We ran TASK on CaGa<sub>2</sub>Se<sub>2</sub>Te<sub>2</sub> [Cccm, No. 66] and found that its theoretical energy gap is 1.80 eV. We ran HISS on C<sub>12</sub>H<sub>14</sub>Cl<sub>2</sub>N<sub>2</sub>O<sub>8</sub> [P-1, No. 2] (at 3 GPa) and found that its theoretical energy gap is 5.20 eV. When A15 V3Au [Pm-3n] is calculated with CHGNet 0.3.0 (machine-learned potential), the cell volume per atom is 14.5 Å3/atom. As measured, V3Au (Pm-3m) has a volume of 15.57 Å³/atom (diffraction). When C8H7ClO2Ru [P-1] is calculated with r2SCAN+rVV10, the E<sub>form</sub> is -0.31 eV atom⁻¹. When the indium thallium aluminum antimonide In<sub>2</sub>Tl<sub>2</sub>Al<sub>3</sub>Sb<sub>7</sub> [R3m, No. 160] is calculated with DFT (LDA), the theoretical energy gap is 0.00 eV. We ran MACE-MPA-0 (machine-learned potential) on ordered CdSe<sub>0.125</sub>Te<sub>0.875</sub> [R3m, No. 160] and found that its E<sub>form</sub> is -0.50 eV atom⁻¹. We ran MS-B86bl on the Sc-Au-Cd compound Sc<sub>2</sub>Au<sub>2</sub>Cd<sub>3</sub> [R-3m, No. 166] (-1.2% biaxial strain in the (0001) plane) and found that its near-Fermi-level density of states (DOS, window half-width ≈ 0.2 eV) is 0.412 states/eV per atom. We ran MGGAC on HfTi<sub>2</sub>PdNi<sub>3</sub>P<sub>4</sub> [Pm, No. 6] (-1% biaxial strain in the (001) plane) and found that its theoretical energy gap is 0.00 eV. We ran DFT (r2SCAN) on Ag2CdMg3Ga2S8 [P1] (at 8 GPa) and found that its length of lattice vector a is 6.328 Å, its lattice parameter b is 6.529 Å, its lattice constant c is 7.845 Å, its theoretical density is 4.083 g/cm3, its average nearest-neighbor distance ⟨d<sub>NN</sub>⟩ is 2.291 Å and its average of the 4 shortest interatomic distances from the Mg site is 2.360 Å. When the Cr-Rh-Ni-Zn compound CrRh<sub>4</sub>NiZn<sub>2</sub> [P4/mmm, No. 123] is calculated with DFT (PBEsol), the E<sub>form</sub> is -0.13 eV atom⁻¹. We ran WC on CuGeF<sub>6</sub> [R-3, No. 148] and found that its near-Fermi-level density of states (DOS, window half-width ≈ 0.2 eV) is 0.590 states/eV per atom, its spin polarization P close to the Fermi level is -100 % and its largest local magnetic moment (spin contribution) is 0.737 μ_B. We ran DFT (PBEsol) on the yttrium molybdenum oxide Y<sub>6</sub>MoO<sub>12</sub> [R-3, No. 148] and found that its single-crystal elastic constant C33 is 264.9 GPa, its single-crystal elastic constant C44 is 75.33 GPa, its Hill-averaged Poisson ratio is 0.304, its longitudinal sound velocity v<sub>l</sub> (polycrystalline) is 6.729 km/s, its transverse sound velocity v<sub>t</sub> of the polycrystalline aggregate is 3.569 km/s and its θ<sub>D</sub> from the mean sound velocity is 502.1 K.